ordered Sn$_{0.5}$Ge$_{0.5}$O$_2$ (space group Cmmm), +3% uniaxial strain along [001]; PBE; atomic volume: 11.6 Å³ per atom
ordered Hf$_{0.25}$Zr$_{0.75}$O$_2$ (space group Pmm2); SevenNet-0 (machine-learned potential); atomic volume: 11.6 Å³ per atom
Sn$_4$C$_3$Ge (space group P3m1), -3.6% biaxial strain in the (11-20) plane; LDA; atomic volume: 16.9 Å³ per atom
manganese(II) selenide (MnSe) (space group P6$_3$/mmc), -0.5% uniaxial strain along [0001]; r2SCAN; atomic volume: 19.7 Å³ per atom [experiment: unstrained MnSe (P63mc): volume = 24.70 Å³/atom (diffraction)]
TiReGe (space group P-62m), +2% uniaxial strain along [11-20]; SevenNet-0 (machine-learned potential); atomic volume: 15.1 Å³ per atom
lead hafnium titanium oxide Pb$_2$HfTiO$_6$ (space group Pmm2), +2.4% biaxial strain in the (100) plane; PBE; atomic volume: 14.4 Å³ per atom
titanium nickel gallium boride Ti$_3$Ni$_3$Ga$_2$B (space group Amm2), +2% biaxial strain in the (001) plane; SevenNet-l3i5 (machine-learned potential) (remark: doubtful: it relaxed to a cell whose proportions differ from the given one's by over 8%); atomic volume: 13.3 Å³ per atom
19H-carborundum, +4.5% uniaxial strain along [0001]; PBEsol; atomic volume: 10.7 Å³ per atom [experiment: unstrained SiC (P3m1): volume = 10.34 Å³/atom (diffraction)]
niobium zirconium oxide NbZrO$_4$ (space group P$\bar{4}$m2), +1% biaxial strain in the (100) plane; PET-OMat-S (machine-learned potential); atomic volume: 11.4 Å³ per atom
Ti2RuCu (space group P4mm); PBEsol; atomic volume: 14.1 Å³ per atom
ordered Mg$_{0.5}$Zn$_{0.5}$O (space group P$\bar{4}$m2), at 10 GPa; PET-OMAD-S (machine-learned potential); atomic volume: 11.1 Å³ per atom
La$_4$N$_2$O$_3$ (space group P$\bar{6}$m2), at 4.5 GPa; PET-OMat-S (machine-learned potential); atomic volume: 17.6 Å³ per atom